TiTaCo6 (P4/mmm, No. 123), uniaxially strained by +3% along [100], zero transverse strain
functional: DFT-PBE
theoretical band gap: 0.00 eV

Sr2ZrTiO6 (P4/mcc)
functional: DFT-PBE
theoretical band gap: 2.53 eV

β-PbO2, ε_[110] = +1.6%, uniaxial
functional: WC
theoretical band gap: 0.00 eV
experiment: unstrained PbO2 (β, P42/mnm): optical gap 1.7 eV

SnO2 (P3221, No. 154)
functional: HSEsol
theoretical band gap: 3.30 eV
experiment: SnO2 (phase not stated): band gap 3.5 eV (approximate value, undoped n-type)

Li2ZnSnSe4 (I-4, No. 82), (001) biaxial strain, ε = +2%
functional: DFT-PBEsol
theoretical band gap: 1.39 eV
experiment: unstrained Li2ZnSnSe4 (monoclinic, Pc): band gap 2.0 eV

rock-salt PbTe (Fm-3m)
functional: DFT-PBE
theoretical band gap: 0.70 eV
experiment: band gap 0.31 eV (rock salt, 300 K)

RuIr2Co (C2/m, No. 12), (001) biaxial strain, ε = +1.6%
functional: WC
theoretical band gap: 0.00 eV

LaTiNO2 (Pmma)
functional: PBE+U
theoretical band gap: 1.05 eV

Pb4SSe3 (P4/mmm, No. 123)
functional: HSE06@PBE
theoretical band gap: 0.47 eV

zincblende ZnTe
functional: GW (G₀W₀@PBE)
theoretical band gap: 1.75 eV
experiment: band gap 2.39 eV (2 K)

TiMoTe4 (Pmn21, No. 31)
functional: LDA (VWN)
theoretical band gap: 0.00 eV

NaAgSe (P4/nmm, No. 129)
functional: DFT-HSE06
theoretical band gap: 0.98 eV

BiSb3Te6 (R3m), -2.4% uniaxial strain along [1-100]
functional: PBE+D3(BJ)
theoretical band gap: 0.00 eV
experiment: unstrained BiSb3Te6 (alloy, R-3m): band gap 0.17 eV (FTIR absorption edge)

ScBi2FeO6 (R3, No. 146)
functional: PBE0
theoretical band gap: 4.08 eV

Al3InN4 (P63mc, No. 186), (0001) biaxial strain, ε = +1%
functional: HSE06@PBE
theoretical band gap: 3.83 eV

Mo3SnS8 (Imm2, No. 44), (010) biaxial strain, ε = +0.75%
functional: DFT (LDA)
theoretical band gap: 0.00 eV

alpha-Mg, under an applied pressure of 6 GPa
functional: LDA (VWN)
theoretical band gap: 0.00 eV
experiment: Mg (hex, P63/mmc) at ambient pressure: band gap 0 eV (a metal, no gap)

Ge2As2Te5 (P-3m1), P-3m1 order with 29% unlike pairs
functional: DFT (LDA)
theoretical band gap: 0.31 eV

InAl5As6 (P3m1, No. 156), shear strain of +1.2% between the [1-100] and [11-20] directions
functional: HSE06@PBE
theoretical band gap: 1.54 eV

GeZnSSe (P-6m2, No. 187), under an applied pressure of 1.5 GPa
functional: DFT-PBE
theoretical band gap: 0.37 eV

NbWMo2S8 (P3m1)
functional: DFT-PBE
theoretical band gap: 0.00 eV

NaCl-type SnSb
functional: optB86b-vdW
theoretical band gap: 0.00 eV
experiment: SnSb (phase not stated): band gap 0 eV (a metal, no gap)

In4Te2SeS, nanosheet
functional: HSE06@PBE
theoretical band gap: 1.59 eV

Sc2ZnSiO6 (P-6m2, No. 187)
functional: DFT-PBEsol
theoretical band gap: 0.62 eV

Mo4SSe7 (Cm, No. 8), +2.4% biaxial (100) strain at constant perpendicular cell length
functional: PBE0@PBE
theoretical band gap: 1.76 eV

HfSnTe4 (I-4), +1.2% biaxial strain in the (001) plane
functional: PBE0@PBE
theoretical band gap: 1.59 eV

CsNaSnF6 (P3m1)
functional: DFT-r2SCAN
theoretical band gap: 6.18 eV

rock-salt InN (Fm-3m), +1.5% shear strain between [110] and [001]
functional: SCAN
theoretical band gap: 0.29 eV
experiment: unstrained InN (wurtzite, P63mc): band gap 0.7 eV (298 K, approximate)

Sc2LaAlO6 (R3), on the lattice of Sc2InAlO6
functional: MS2
theoretical band gap: 4.80 eV

Mo2SeTe3 (P3m1, No. 156)
functional: rev-vdW-DF2
theoretical band gap: 0.56 eV

wurtzite AlAs (P63mc)
functional: DFT-HSE06
theoretical band gap: 2.41 eV
experiment: AlAs (phase not stated): band gap 2.2 eV (at 0 or 4 K)

NbTi3O8 (Pmm2, No. 25)
functional: DFT-PBEsol
theoretical band gap: 0.00 eV